First-principles data

HSE06 gives Pd7Al3 [C2/m] (-2.4% biaxial strain parallel to (010)) a calculated E_g of 0.00 eV.
r2SCAN gives AgHg2InSe2S2 [Cm] (remark: doubtful: the gap is so narrow that the bands may be crossed or inverted) a calculated E_g of 0.08 eV.
HSE06 predicts that Tl2PbZn2S4 [C2/m] (on the lattice of Cs2PbZn2S4) has a calculated E_g of 2.14 eV.
r²SCAN+D3(BJ) gives In3GaS4 [Cm] (under biaxial strain of +2% in the (100) plane, other dimensions fixed) a calculated E_g of 0.96 eV.
HSE06 predicts that PdSe2F2 [P-1] has a calculated E_g of 0.96 eV.
HSE06 gives In6GaAsP2Sb4 [Cm] a calculated E_g of 0.22 eV.
rev-vdW-DF2 gives Ti5S4Se6 [C2/m] (in the unit cell of Hf5S4Se6) (remark: doubtful: the gap is so narrow that the bands may be crossed or inverted) a calculated E_g of 0.08 eV.
HSE06 gives La3In2Ga [P-3m1] a calculated E_g of 0.00 eV.
In the lab, SnO2 (P42/mnm) shows a band gap of 3.3 eV (powder, diffuse-reflectance absorption edge). HSE06 predicts that fluorite-type SnO2 [Fm-3m] (remark: doubtful: two programs disagree under PBEsol) has a calculated E_g of 1.80 eV.
vdW-DF3-opt1 gives Rb2CdGeSe4 [I-4] (I-4 ordering, 100% unlike pairs) a calculated E_g of 1.45 eV.
M06-SX predicts that Cd3Mg3SSe5 [P3m1] has a calculated E_g of 2.31 eV.
WC gives Na5CuN2 [I4/mmm] (+1% uniaxial strain along [001]) a calculated E_g of 0.00 eV.
r²SCAN+rVV10 gives PtSn2Nb2S10 [P-3m1] (at 2 GPa) a calculated E_g of 0.00 eV.
HSE06+D3(BJ) gives C23H6F10O2S2 [P-1] a calculated E_g of 2.02 eV.
PBEsol gives BeCdSeTe [P3m1] a calculated E_g of 1.22 eV.
PBEsol predicts that americium oxychloride [P4/nmm] (remark: doubtful) has a calculated E_g of 0.00 eV.
DD-r²SCANH gives C32H22O2 [P21/c] (at 2 GPa) a calculated E_g of 2.74 eV.
vdW-DF2 predicts that Sc4Ir3 [R-3m] (uniaxial strain ε = -1% along [11-20]) has a calculated E_g of 0.00 eV.
vdW-DF3-opt2 gives sulfur dioxide [P4_2/mnm] a calculated E_g of 0.00 eV.
PBEsol0 predicts that C4Se6 [P2_1/c] has a calculated E_g of 2.45 eV.
HISS gives Co3Pt4Cu5 [P3m1] (uniaxial [11-20] strain of +1.5%, laterally clamped) a calculated E_g of 0.00 eV.
HSE06 predicts that Ba3Mg2Cu2Bi4 [P-3m1] (+2% biaxial strain parallel to (0001)) has a calculated E_g of 0.45 eV.
HSE06+D3 gives Hf2SnS2Se4 [P3m1] (2 GPa) a calculated E_g of 0.96 eV.
Experimentally, Gd2MoO6 (C2/c) at ambient pressure has a band gap of 3.28 eV (powder, absorption edge from reflection spectrum). HSE06 gives Gd2MoO6 [I-42m] (16 GPa) a calculated E_g of 4.58 eV.
SCAN predicts that W2MoCo2Si4 [P3m1] has a calculated E_g of 0.00 eV.
HSE06+D3(BJ) predicts that Zr2Sn3S6Se4 [P3m1] has a calculated E_g of 1.28 eV.
r2SCAN predicts that Pt3IrGe4 [C2/m] has a calculated E_g of 0.00 eV.
MS0 gives IrIn4 [Im-3m] a calculated E_g of 0.00 eV.
PBE0 predicts that ScAgSe2 [R-3m] has a calculated E_g of 2.59 eV.
PBEsol predicts that Nb2Co2GeSi [Pmc2_1] has a calculated E_g of 0.00 eV.
HSE06 predicts that InAl4As4Sb [R3m] (+0.5% biaxial strain in the (0001) plane) has a calculated E_g of 1.30 eV.
HSE06 gives MgScZn [P4/nmm] a calculated E_g of 0.00 eV.